Computed values

Bi2CaSr2 (Cmc21), (001) biaxial strain, ε_∥ = +3%, ε_⊥ = 0
functional: hybrid DFT (HSE06)
computed minimum direct band gap: 0.466 eV

BaTeF6 (C2)
functional: DFT (r2SCAN)
remark: doubtful: it includes the strain energy of another functional's geometry
formation energy from the elements: -2.99 eV atom⁻¹

Al2Ir3Mn (P-3m1), pressure: 10 GPa
functional: DFT (PBEsol)
lattice parameter a: 4.182 Å
unit-cell edge length c: 5.125 Å
density: 14.66 g cm⁻³
mean NN distance: 2.552 Å
minimum first-shell coordination distance d_min of Mn: 2.562 Å
longest Mn–neighbour distance in the first coordination sphere: 2.568 Å

CaSr5 (P4/mmm)
functional: DFT (r2SCAN)
volume per atom: 53.6 Å³ per atom

NbTiN2 (P4/mmm)
functional: DFT (PBEsol)
electronic DOS in a window of about ±0.2 eV centered on the Fermi energy: 0.455 states/eV per atom
average band velocity magnitude at E_F: 8.023 10⁵ m/s

GaZnV (P63/mmc), pressure: 3 GPa
functional: DFT (PBEsol)
lattice parameter a: 4.161 Å
unit-cell edge length c: 5.418 Å
density: 7.607 g cm⁻³
mean NN distance: 2.504 Å
minimum first-shell coordination distance d_min of Zn: 2.402 Å
longest Zn–neighbour distance in the first coordination sphere: 2.758 Å

Ba5ZnCd5 (Amm2), -1% biaxial strain in the (001) plane
functional: DFT (PBEsol)
volume per atom: 33.1 Å³ per atom

21H-silicon carbide, (0001) biaxial strain, ε_∥ = +3%, ε_⊥ = 0
functional: DFT (r2SCAN)
ΔE vs. the undeformed cell: 34.15 meV/atom
mean in-plane normal stress in the tension-positive convention: 16.51 GPa

BeSe2 (Pnnm), pressure: 4 GPa
functional: DFT (r2SCAN)
volume per atom: 17.0 Å³ per atom

CaCo3SiGe3O12 (R-3)
functional: DFT (r2SCAN)
remark: doubtful
CBM effective mass: 6.70 m₀

Zr3TiSe8 (P-43m)
functional: DFT (PBEsol)
remark: without LO-TO splitting
highest phonon wavenumber at q = 0 (without LO–TO splitting): 256 cm⁻¹

Zn2Cd5Se3Te4 (Imm2), in the unit cell of Pb5Zn2Se3Te4
functional: DFT (PBEsol)
mean NN distance: 2.805 Å
average Cd-site bond length (6 nearest neighbors): 3.083 Å

calcium ferrite-type CaAl2O4, pressure: 8 GPa
functional: rigid-ion Morse (force field)
volume per atom: 9.1 Å³ per atom
experiment: CaAl2O4 (P21/c) at ambient pressure: volume 12.73 Å³/atom (diffraction)

C2H6Mg (P21/c)
functional: optB86b-vdW
computed band gap: 2.58 eV

alpha-yttrium fluorosulfide (P4/nmm)
functional: hybrid DFT (HSE06)
computed minimum direct band gap: 2.162 eV
median ħω of optical transitions: 7.184 eV

Ru4ReV5 (P4/mmm)
functional: optB88-vdW
volume per atom: 13.7 Å³ per atom

InNi2Co2U (Pm)
functional: SevenNet-0 (machine-learned potential)
compression modulus: 155 GPa

SiCP2 (P21)
functional: DFT (LDA)
remark: doubtful: it includes the strain energy of another functional's geometry
configurational energy (Pmn21 ordering taken as zero): 24.48 meV/atom

Au2In2Sb (P3m1), at 1 GPa
functional: DFT (r2SCAN)
electronic DOS in a window of about ±0.2 eV centered on the Fermi energy: 0.373 states/eV per atom

Mg3BN3 (P4/mmm)
functional: DFT (r2SCAN)
wavenumber of the lowest-lying optical phonon at the Brillouin zone centre (negative if imaginary): 152.2 cm⁻¹

TiNi2 (Fd-3m)
functional: EAM (force field)
volume per atom: 12.9 Å³ per atom

Sn6Ru5Co (C2/m), (001) biaxial strain, ε = -1.2%
functional: PBEsol+SOC
electronic DOS in a window of about ±0.4 eV centered on the Fermi energy: 1.047 states/eV per atom
highest spin moment of any atom: 1.122 μ_B
max. abs. orbital moment on a single atom: 0.105 μ_B

Au2La3 (I4/mmm)
functional: DFT (r2SCAN)
computed band gap: 0.00 eV

InLaS2 (R-3m)
functional: DFT (r2SCAN)
harmonic mean of the directional hole effective masses: 0.392 m₀

Ni4PtCo2Mn (P4/mmm)
functional: DFT (PBEsol)
volume per atom: 11.2 Å³ per atom

Ru7Co (R-3m)
functional: BEEF-vdW
remark: doubtful
formation energy from the elements: 0.40 eV atom⁻¹

InSc2CSn (P4/mmm)
functional: PET-OMAD-S (machine-learned potential)
single-crystal elastic constant C44: 41.20 GPa
VRH Poisson's ratio: 0.253
v_L (polycrystal): 5.189 km s⁻¹
polycrystalline shear wave velocity: 2.986 km s⁻¹
θ_D from elastic constants: 373.4 K

Ga8N2AsP3Sb2 (C2)
functional: DFT (r2SCAN)
median ħω of optical transitions: 4.210 eV

Al4InN4As (I-4)
functional: hybrid DFT (HSE06)
computed band gap: 2.59 eV

Pd3SeS5 (R3)
functional: HSE06+D3(BJ)
remark: doubtful: it includes the strain energy of another functional's geometry
formation energy from the elements: -0.28 eV atom⁻¹

AgAlO2 (P63/mmc), +1.2% shear strain between [11-20] and [1-100]
functional: PET-OMat-S (machine-learned potential)
ΔE vs. the undeformed cell: 0.530 meV/atom
shear stress τ: 1.239 GPa

C6H4BBrO2 (C2/c), (001) biaxial strain, ε = -2.25%
functional: r2SCAN+D3(BJ)
volume per atom: 11.3 Å³ per atom
experiment: unstrained C6H4BBrO2 (C2/c): volume 12.09 Å³/atom (120 K, diffraction)